| Crystal | Space group | System | measured | Theory | Result |
|---|---|---|---|---|---|
| tetragonal InTe | I4/mcm | - | a = 8.437, c = 7.139 Å (TlSe type, tetragonal), density = 6.29 g/cm³ (tetragonal) | r2SCAN | a-axis length 8.601 Å; length of lattice vector c 7.211 Å; D<sub>calc</sub> 6.037 g/cm3; mean nearest-neighbour distance 3.025 Å; minimum first-shell distance around Te 2.832 Å; maximum first-shell Te–neighbour separation r<sub>max</sub> 2.832 Å |
| Sc2Cr2CSi2 | C2/m | at 16 GPa | - | r2SCAN | a-axis length 10.05 Å; cell length b 3.372 Å; length of lattice vector c 6.504 Å; D<sub>calc</sub> 4.769 g/cm3; mean nearest-neighbour distance 2.107 Å; minimum first-shell distance around Cr 1.840 Å |
| Mo2NiCuAl6 | Amm2 | - | - | r2SCAN | a-axis length 4.369 Å; cell length b 4.380 Å; length of lattice vector c 14.65 Å; D<sub>calc</sub> 5.638 g/cm3; mean nearest-neighbour distance 2.578 Å |
| Ta2PdS6 | C2/m | +1% biaxial strain in the (100) plane | Ta2PdS6 (C2/m): a = 11.787, b = 3.272, c = 9.971 Å (diffraction, on the paper's own axes) | r2SCAN+D3(BJ) | a-axis length 11.85 Å; cell length b 3.310 Å; length of lattice vector c 10.06 Å; D<sub>calc</sub> 6.202 g/cm3; mean nearest-neighbour distance 2.402 Å; minimum first-shell distance around S 2.330 Å |
| Zr<sub>4</sub>TiCrN<sub>6</sub> | C2/m | - | - | r2SCAN | a-axis length 12.48 Å; cell length b 3.128 Å; length of lattice vector c 7.437 Å; D<sub>calc</sub> 6.576 g/cm3; mean nearest-neighbour distance 2.014 Å; cell angle beta (conventional cell) 107.3 degrees |
| C13H11Br2N2Sb | Cm | - | a = 7.781, b = 16.546, c = 5.573 Å (single crystal, 120 K, single-crystal X-ray diffraction, on the paper's own axes) | r2SCAN | a-axis length 8.011 Å; cell length b 16.57 Å; length of lattice vector c 5.754 Å; D<sub>calc</sub> 2.091 g/cm3; mean nearest-neighbour distance 1.292 Å; cell angle beta (conventional cell) 97.55 degrees |
| Sc3FeS6 | R-3 | no spin | - | PBEsol | a-axis length 10.21 Å; length of lattice vector c 12.58 Å; D<sub>calc</sub> 3.364 g/cm3; mean nearest-neighbour distance 2.348 Å |
| hexagonal sodium carbonate | - | (0001) in-plane biaxial strain of -1.5% | unstrained Na2CO3 (C2/m): density = 2.5 g/cm³ (298 K); unstrained Na2CO3 (α, Na2SO4(I) type, P63/mmc): a = 5.22, c = 6.75 Å (high-temperature hexagonal phase) | HSE06 | a-axis length 5.140 Å; length of lattice vector c 6.382 Å; D<sub>calc</sub> 2.411 g/cm3; mean nearest-neighbour distance 1.669 Å; minimum first-shell distance around Na 2.323 Å; maximum first-shell Na–neighbour separation r<sub>max</sub> 2.578 Å |
| CoRh<sub>3</sub>Cu<sub>4</sub>Al<sub>8</sub> | Imm2 | (001) in-plane biaxial strain of +1.5% | - | r2SCAN | a-axis length 5.128 Å; cell length b 8.137 Å; length of lattice vector c 10.14 Å; D<sub>calc</sub> 6.578 g/cm3; mean nearest-neighbour distance 2.515 Å; minimum first-shell distance around Cu 2.514 Å |
| Mg<sub>3</sub>Cd<sub>5</sub>S<sub>8</sub> | R3m | - | - | r2SCAN | a-axis length 4.100 Å; length of lattice vector c 80.31 Å; D<sub>calc</sub> 3.799 g/cm3; mean nearest-neighbour distance 2.489 Å |
| TaFeNi<sub>2</sub> | P4/mmm | - | - | PBEsol | a-axis length 3.558 Å; length of lattice vector c 3.744 Å; D<sub>calc</sub> 12.41 g/cm3; mean nearest-neighbour distance 2.516 Å |
| silver tetracyanoborate (AgBC<sub>4</sub>N<sub>4</sub>) | P-43m | - | a = 5.732 Å (cubic), density = 1.964 g/cm³ (cubic, X-ray density) | HSE06 | a-axis length 5.783 Å; D<sub>calc</sub> 1.913 g/cm3; mean nearest-neighbour distance 1.306 Å; minimum first-shell distance around B 1.583 Å; maximum first-shell B–neighbour separation r<sub>max</sub> 1.583 Å |
| Y<sub>4</sub>InS<sub>3</sub> | I4/mmm | - | - | r2SCAN | a-axis length 5.734 Å; length of lattice vector c 11.43 Å; D<sub>calc</sub> 5.010 g/cm3; mean nearest-neighbour distance 2.823 Å |
| UOsGa<sub>5</sub> | P4/mmm | - | a = 4.318, c = 6.813 Å (HoGa5Co type) | PBEsol | a-axis length 4.325 Å; length of lattice vector c 6.610 Å; D<sub>calc</sub> 10.43 g/cm3; mean nearest-neighbour distance 2.649 Å; minimum first-shell distance around Ga 2.535 Å; maximum first-shell Ga–neighbour separation r<sub>max</sub> 3.058 Å |
| LaYRh<sub>2</sub>In<sub>4</sub> | C2/m | under 4.5 GPa | - | r2SCAN | a-axis length 9.966 Å; cell length b 4.422 Å; length of lattice vector c 15.59 Å; D<sub>calc</sub> 8.632 g/cm3; mean nearest-neighbour distance 2.728 Å; maximum first-shell Rh–neighbour separation r<sub>max</sub> 3.192 Å |
| BaCaPb<sub>4</sub> | Pnma | (010) in-plane biaxial strain of +4.5% | - | r2SCAN | a-axis length 9.947 Å; cell length b 7.003 Å; length of lattice vector c 12.33 Å; D<sub>calc</sub> 7.783 g/cm3; mean nearest-neighbour distance 3.275 Å; minimum first-shell distance around Ca 3.232 Å |